Crystal  Space group  System  Method  Remark  Result  measured
Sr2PH  P3m1  -  DFT (PBEsol)  -  unit-cell edge length a 4.398 angstrom; unit cell dimension c 6.831 angstrom; crystal density 3.007 g/cc; average nearest-neighbor distance 2.686 angstrom; minimum interatomic distance 2.501 angstrom  -
Be₂BrCl₃  Cm, monoclinic  -  r²SCAN+rVV10  -  reciprocal of the direction-averaged inverse hole effective mass 3.491 mₑ  -
HfSnSeS₃  -  two-dimensional structure  DFT (PBE)  -  IP 6.42 eV  -
NiAl  -  (112̄0) slab, ~8 Å slab cut parallel to {110} of the cubic parent structure, with Sn occupying the outermost Al sites  rev-vdW-DF2  -  DOS within ~0.2 eV of E_F 0.699 states/eV per atom  -
Mo₄Se₄TeS₃  Cm, monoclinic  neutral Se_S defect (site 3 of 3), periodic cell with 24 atoms  PBE+D3(BJ)  -  mean outward displacement of first-shell atoms from the defect site 0.020 angstrom; largest host-atom relaxation distance 0.022 angstrom  -
chalcopyrite AgInSe₂  -  -  DFT (PBE)  -  unit-cell edge length a 6.214 angstrom; unit cell dimension c 11.92 angstrom  a = 6.102, c = 11.69 Å (chalcopyrite, 298 K)
(112̄0) InGaAlSb₃ surface  P3m1, trigonal  6.6 Å slab  DFT (PBEsol)  -  IP 4.73 eV  -
MnCu5  P2/m  (001) surface, 19.0 Å film  DFT (PBE)  -  DOS within ~0.2 eV of E_F 0.450 states/eV per atom; spin polarization P close to the Fermi level -30.00 %; largest local magnetic moment (spin contribution) 3.332 Bohr magnetons  -
(110) elpasolite-type Cs₂AgInF₆ surface  -  12.7 Å slab  DFT (PBEsol)  -  IP 5.99 eV  -
MoSi2-type Ti₂Zn  I4/mmm, tetragonal  -  DFT (PBE)  -  DOS within ~0.2 eV of E_F 1.001 states/eV per atom; Fermi-surface average of v_F 2.702 10⁵ m/s  -
ZnS₂  Pa3̄, cubic  -  DFT (PBEsol)  -  theoretical E_g 1.23 eV  band gap = 2.7 eV
Pd₄SiGe₃  R3, rhombohedral  -  PW91  doubtful: it includes the strain energy of another functional's geometry  formation energy per atom -0.32 eV atom⁻¹  -
HfZrN2  P-6m2  (11-20) surface, 7.9 Å film  DFT (PBEsol)  -  surface energy γ 2.84 J/m^2  -
(101̄0) MgYGa surface  P6̄2m, hexagonal  18.5 Å slab  PET-OMAD-S (machine-learned potential)  -  surface energy γ 1.28 J/m^2  -
bcc Li  -  -  r²SCAN+D3(BJ)  -  DOS within ~0.4 eV of E_F 0.444 states/eV per atom; Voigt–Reuss–Hill shear modulus 4.31 GPa; modulus of elasticity (Hill average) 11.73 GPa; elastic stiffness constant C11 15.01 GPa; elastic stiffness constant C12 13.56 GPa; elastic stiffness constant C44 11.11 GPa  shear modulus = 4.3 GPa (bcc), Young's modulus = 11.7 GPa (bcc), C11 = 13.42 GPa (bcc, single crystal, 298 K, adiabatic), C12 = 11.44 GPa (bcc, single crystal, 298 K), C44 = 9.6 GPa (single crystal)
TaW2  -  (001) film, about 14 Å thick ({110} on the underlying cubic axes), with Mo for the outermost W  rev-vdW-DF2  -  DOS within ~0.2 eV of E_F 0.631 states/eV per atom  -
SnSi₄Ge₅  I4̄m2, tetragonal  neutral Siᵢ defect, relative to the pure elements, supercell of 30 atoms  DFT-LDA  doubtful: it includes the strain energy of another functional's geometry  defect formation energy 3.22 eV  -
In2GaBAl4N8  Cm  -  PET-OMAD-S (machine-learned potential)  -  V/N 11.1 Å3/atom  -
(112̄0) Al₂PAs surface  R3m, rhombohedral  9.9 Å slab  HSE06 hybrid DFT  -  IP 5.96 eV  -
(100) CdZn₂S₃ surface  I4̄m2, tetragonal  5.9 Å slab  PET-MAD-S 1.6+D3(BJ) (machine-learned potential)  -  surface energy γ 0.69 J/m^2  -
InGaPAs  P3m1, trigonal  neutral In_As defect (next to 1 Ga and 3 In), relative to the pure elements, supercell of 32 atoms  PET-OMat-S (machine-learned potential)  -  defect formation energy 1.93 eV  -
GeSi2C2Sn  I-4m2  (100) surface, 6.9 Å film  DFT (PBEsol)  -  work function 4.61 eV  -
(101̄0) CoAg surface  R3̄m, rhombohedral  6.3 Å slab  DFT-LDA  doubtful: it includes the strain energy of another functional's geometry  surface energy γ 1.56 J/m^2  -
Fe₂PBr  P4mm, tetragonal  two-dimensional structure, 2-layer slab  PBE+D3(BJ)  -  magnetic moment 1.15 μB per atom  -
Sn₃GeSi₂  P3m1, trigonal  neutral Ge_Sn defect (next to 3 Si and 1 Sn), relative to the pure elements, supercell of 24 atoms  PBE+D3  doubtful: it includes the strain energy of another functional's geometry  defect formation energy -0.07 eV  -
(001) NaCl-type TbN surface  -  4.9 Å slab  DFT (PBE)  -  average nearest-neighbor distance 2.268 angstrom; slab thickness between the outermost nuclei 2.368 angstrom; minimum interatomic distance 2.268 angstrom  -
Bi5SbTe6  P3m1  neutral Te vacancy (site 2 of 6), 36-atom cell, from the pure elements  PET-OMat-S+D3(BJ) (machine-learned potential)  -  defect formation energy 1.45 eV  -
Sc₃In₂N₅  C2/m, monoclinic  -  DFT (PBEsol)  doubtful  reciprocal of the direction-averaged inverse hole effective mass 0.802 mₑ  -
Nb₅MoN₆  P6̄m2, hexagonal  -  DFT-LDA  -  DOS within ~0.4 eV of E_F 0.287 states/eV per atom  -
TiVSi₄  Amm2, orthorhombic  -  PET-OMAD-S (machine-learned potential)  -  V/N 13.3 Å3/atom  -
(001) B31 RhGe surface  -  16.1 Å slab  DFT (PBE)  -  DOS within ~0.2 eV of E_F 0.422 states/eV per atom  -
ScGaN2  R-3m  neutral Ga-on-Sc antisite, under +1% of biaxial strain in the (0001) plane ({111} on the underlying cubic axes), 28-atom cell  DFT (PBE)  -  mean outward displacement of first-shell atoms from the defect site -0.050 angstrom; largest host-atom relaxation distance 0.063 angstrom  -